V3S3Se2Te (P3m1) by HSE06+D3(BJ) => N(E) within ~0.2 eV of E<sub>F</sub> 0.065 states/eV per atom, spin polarization ratio near the Fermi energy 26.98 %, maximum local spin moment 1.296 Bohr magnetons
Co<sub>2</sub>Ga<sub>2</sub>Ge (#164) by SG4 => N(E) within ~0.2 eV of E<sub>F</sub> 0.656 states/eV per atom
PdIn (Pm-3m), +3.6% biaxial strain in the (110) plane, other dimensions held by DFT (PBEsol) => N(E) within ~0.2 eV of E<sub>F</sub> 0.394 states/eV per atom, average electron speed at the Fermi level 9.103 10⁵ m/s, strain energy E<sub>s</sub> 34.50 meV per atom, average in-plane stress (tensile positive) 8.514 GPa
Mg<sub>3</sub>Y<sub>3</sub>PtCu<sub>2</sub> (#189), at 4 GPa by DFT-LDA => N(E) within ~0.2 eV of E<sub>F</sub> 0.952 states/eV per atom
1T-PdSe<sub>2</sub> by HSE12 => N(E) within ~0.2 eV of E<sub>F</sub> 0.275 states/eV per atom, average electron speed at the Fermi level 5.743 10⁵ m/s
CoFe2Zn (P4mm) by HSE06 hybrid DFT => N(E) within ~0.2 eV of E<sub>F</sub> 0.386 states/eV per atom, spin polarization ratio near the Fermi energy -35.63 %, maximum local spin moment 3.128 Bohr magnetons
TiPtNi<sub>2</sub>Si<sub>4</sub> (#6) by DFT (PBEsol) => N(E) within ~0.2 eV of E<sub>F</sub> 0.578 states/eV per atom
Fe3CoNi2 (C2/m), on the lattice of Fe3CoPd2 by DFT (PBEsol) => N(E) within ~0.2 eV of E<sub>F</sub> 1.038 states/eV per atom, spin polarization ratio near the Fermi energy -67.69 %, isotropic shear modulus μ (Hill approximation) 47.09 GPa, Young's modulus (Voigt–Reuss–Hill average) 122.5 GPa, maximum local spin moment 2.788 Bohr magnetons, isotropic Poisson ratio (VRH) 0.301
AgInBi (#160) by DFT-LDA => N(E) within ~0.2 eV of E<sub>F</sub> 0.389 states/eV per atom
Mo<sub>3</sub>Al (#225) by HSE03 => N(E) within ~0.2 eV of E<sub>F</sub> 0.682 states/eV per atom, average electron speed at the Fermi level 5.294 10⁵ m/s
Ag<sub>3</sub>Sn (#194), +1.6% biaxial strain in the (10-10) plane by HSE06 hybrid DFT (remark: doubtful) => N(E) within ~0.2 eV of E<sub>F</sub> 0.181 states/eV per atom
VSnPtTe<sub>6</sub> (#8) by DFT-LDA => N(E) within ~0.2 eV of E<sub>F</sub> 0.722 states/eV per atom, spin polarization ratio near the Fermi energy 35.44 %, maximum local spin moment 1.706 Bohr magnetons
Rh8CuNi (P4/mmm) by r2SCAN meta-GGA => N(E) within ~0.2 eV of E<sub>F</sub> 1.321 states/eV per atom
YC (#63), on the lattice of YB by DFT-LDA => N(E) within ~0.2 eV of E<sub>F</sub> 0.477 states/eV per atom, average electron speed at the Fermi level 4.621 10⁵ m/s
LaYAgAl (#99) by r2SCAN-L => N(E) within ~0.2 eV of E<sub>F</sub> 0.723 states/eV per atom, average electron speed at the Fermi level 3.109 10⁵ m/s
Mn3CoGa4 (P4/mmm) by r2SCAN-L => N(E) within ~0.2 eV of E<sub>F</sub> 0.406 states/eV per atom, spin polarization ratio near the Fermi energy -18.47 %, maximum local spin moment 2.629 Bohr magnetons
Pd<sub>2</sub>Au<sub>3</sub>In<sub>2</sub> (#12) by r2SCAN meta-GGA => N(E) within ~0.2 eV of E<sub>F</sub> 0.276 states/eV per atom, isotropic shear modulus μ (Hill approximation) 28.68 GPa, Young's modulus (Voigt–Reuss–Hill average) 80.32 GPa, isotropic Poisson ratio (VRH) 0.400, longitudinal sound velocity v<sub>l</sub> (polycrystalline) 3.519 km/s, speed of sound (shear waves, polycrystal) 1.435 km/s
Nb<sub>2</sub>Ni<sub>7</sub> (#12), +1.5% shear strain between [100] and [010] by r2SCAN meta-GGA => N(E) within ~0.2 eV of E<sub>F</sub> 0.723 states/eV per atom, strain energy E<sub>s</sub> 0.962 meV per atom, shearing stress (τ) 1.727 GPa
Hf<sub>3</sub>Pt<sub>2</sub>FeAl<sub>3</sub> (#189) by DFT-LDA (remark: doubtful) => N(E) within ~0.2 eV of E<sub>F</sub> 0.533 states/eV per atom
Sc<sub>2</sub>PdSi<sub>2</sub> (#12), -1.2% uniaxial strain along [001] by r2SCAN meta-GGA (remark: doubtful: the average over energy may be far from the value at the Fermi level itself, and can even change the other way) => N(E) within ~0.2 eV of E<sub>F</sub> 0.666 states/eV per atom
NbAu6Zn (P4/mmm) by vdW-DF-C09 => N(E) within ~0.2 eV of E<sub>F</sub> 0.466 states/eV per atom
Ta<sub>2</sub>Nb<sub>2</sub>TiN<sub>5</sub> (#187) by r2SCAN meta-GGA => N(E) within ~0.2 eV of E<sub>F</sub> 0.295 states/eV per atom
LiY<sub>2</sub>Cu<sub>2</sub> (#127) by r2SCAN+D3(BJ) (remark: doubtful) => N(E) within ~0.2 eV of E<sub>F</sub> 0.793 states/eV per atom
AgTlO<sub>2</sub> (#166), +3.6% biaxial strain in the (11-20) plane, other dimensions held by r2SCAN meta-GGA => N(E) within ~0.2 eV of E<sub>F</sub> 0.239 states/eV per atom, average electron speed at the Fermi level 2.069 10⁵ m/s, strain energy E<sub>s</sub> 31.60 meV per atom, average in-plane stress (tensile positive) 8.123 GPa
HfTaAl (P63/mmc) by rSCAN => N(E) within ~0.2 eV of E<sub>F</sub> 0.362 states/eV per atom
V<sub>5</sub>Pd (#12), -2.25% biaxial strain in the (001) plane, other dimensions held by r2SCAN meta-GGA => N(E) within ~0.2 eV of E<sub>F</sub> 0.794 states/eV per atom, strain energy E<sub>s</sub> 20.49 meV per atom, average in-plane stress (tensile positive) -11.51 GPa
Ag<sub>2</sub>CoAl<sub>3</sub> (#156) by DFT (PBEsol) (remark: doubtful) => N(E) within ~0.2 eV of E<sub>F</sub> 0.544 states/eV per atom
TaSn<sub>2</sub>SSe<sub>5</sub> (#156) by DFT-LDA => N(E) within ~0.2 eV of E<sub>F</sub> 0.281 states/eV per atom
NbAl<sub>8</sub> (#139) by LDA (VWN) => N(E) within ~0.2 eV of E<sub>F</sub> 0.588 states/eV per atom
MnRh<sub>2</sub>Ni<sub>6</sub> (#12) by BLYP => N(E) within ~0.2 eV of E<sub>F</sub> 1.552 states/eV per atom, spin polarization ratio near the Fermi energy -7.57 %, maximum local spin moment 2.798 Bohr magnetons
PtWSe4 (C2/m) by rev-vdW-DF2 => N(E) within ~0.2 eV of E<sub>F</sub> 0.531 states/eV per atom
CaMn<sub>2</sub>Sb<sub>2</sub> (#164) by DFT-LDA (remark: not the ground state) => N(E) within ~0.2 eV of E<sub>F</sub> 1.264 states/eV per atom, spin polarization ratio near the Fermi energy -53.91 %, maximum local spin moment 3.630 Bohr magnetons [experimental value: ordered moment 3.38 μB (for Mn, by neutron diffraction, on a powder, where another study found 2.8 μB)]